DFT results

[r²SCAN] SrSnF6 (R-3): E_f = -3.32 eV/atom
[r²SCAN] KAg3S2 (R-3m): E_f = -0.50 eV/atom
[r²SCAN] B33 ZrNi (Cmcm): E_f = -0.46 eV/atom; vs measured: formation enthalpy -97.1 kJ/mol (powder, calorimetry)
[r²SCAN+rVV10] alpha-gallium germanium telluride: E_f = -0.28 eV/atom
[GGA-PBE] BaRh (P63/mmc): E_f = -0.16 eV/atom
[r²SCAN] barium hexafluoridoplatinate(IV) (BaPtF6) (R-3): E_f = -2.68 eV/atom
[r²SCAN+rVV10] orthorhombic lithium gallium disulfide: E_f = -1.19 eV/atom
[r²SCAN+rVV10] ordered Ga0.5Al0.5I2 (I-4): E_f = -0.56 eV/atom